First-principles data

In6WO12 in R-3, +1.5% biaxial strain in the (0001) plane / DFT (PBEsol) / theoretical lowest direct bandgap 2.111 eV
rock-salt SrTe in Fm-3m, cubic / PBEsol+D3 / theoretical lowest direct bandgap 2.306 eV [experimental value: smallest direct gap 3.6 eV (optical spectroscopy)]
ordered Hf0.5Ti0.5S2 in I-4m2, tetragonal / HSEsol / theoretical lowest direct bandgap 0.931 eV
ordered CdSe0.5S0.5 in P6_3mc, hexagonal / HSE06@PBE / theoretical lowest direct bandgap 1.583 eV
ordered Ge1.5Si1.5N4 in C2, monoclinic, -3% isotropic strain within the (001) plane / PBE+D3 / theoretical lowest direct bandgap 3.232 eV
ordered WS1.5Se0.5 in P3m1, trigonal, +2% uniaxial strain parallel to [11-20] / PBE+D3(BJ) / theoretical lowest direct bandgap 1.335 eV
Cs2TiCl6 in Fm-3m / hybrid DFT (HSE06) / theoretical lowest direct bandgap 3.605 eV
NaMgF3 in Pm-3m / PW91 / theoretical lowest direct bandgap 6.597 eV
SnMgSTe in R3m, rhombohedral / TASK / theoretical lowest direct bandgap 1.896 eV
SrAl2TiO6 in Imm2, orthorhombic / HSEsol / theoretical lowest direct bandgap 3.664 eV
α-CsPbI3 in Pm-3m, at 1 GPa / GW (G0W0 from PBE) / theoretical lowest direct bandgap 1.828 eV
Ba2ZrSnO6 in P4/mmm, tetragonal / HSE06@PBE / theoretical lowest direct bandgap 3.969 eV [experimental value: BaZr0.5Sn0.5O3 (alloy, Pm-3m): band gap 4.2 eV (UV-vis diffuse reflectance at room temperature)]
HfZr2GeO8 in P-4m2, at 10 GPa / HSE06@PBE / theoretical lowest direct bandgap 2.499 eV
AlB3As4 in Pmm2, orthorhombic / rev-vdW-DF2 / theoretical lowest direct bandgap 0.986 eV
MgS in P6_3mc, hexagonal, -0.5% uniaxial strain parallel to [1-100] / PBEsol+D3 / theoretical lowest direct bandgap 3.475 eV
GaB3As4 in R3m, rhombohedral / DFT (PBEsol) (remark: doubtful: the gap is so narrow that the bands may be crossed or inverted) / theoretical lowest direct bandgap 0.650 eV
SiC in P-6m2, hexagonal / LAK / theoretical lowest direct bandgap 2.430 eV [experimental value: SiC (3C, F-43m): smallest direct gap 5.8 eV (X5v-X1c critical point transition, assigned with band calculation, reflectivity)]
HfWO5 in I4mm, tetragonal / GLLB-SC / theoretical lowest direct bandgap 3.477 eV
AlB5P6 in Cm, monoclinic / HSE06@PBE / theoretical lowest direct bandgap 2.221 eV
ordered AlP0.5As0.25Sb0.25 in Pmm2, orthorhombic, +0.5% uniaxial strain parallel to [100] / WC / theoretical lowest direct bandgap 0.645 eV
MgHgZnTe3 in P3m1, trigonal, -1.5% isotropic strain within the (0001) plane / DFT-LDA / theoretical lowest direct bandgap 0.485 eV
ordered Si2.5Ge0.5N4 in Pm, monoclinic, (001) plane strained biaxially by +3%, remaining dimensions unchanged / DFT-LDA / theoretical lowest direct bandgap 3.697 eV
Rb2PdC2 in P-3m1, trigonal / DFT (r2SCAN) / theoretical lowest direct bandgap 1.676 eV [experimental value: smallest direct gap 2.77 eV (powder, diffuse reflectance)]
hexagonal La2O3 / hybrid DFT (HSE06) / theoretical lowest direct bandgap 5.434 eV [experimental value: La2O3 (C-form, Ia-3): optical gap 5.6 eV (film, onset of strong absorption, UV absorption edge)]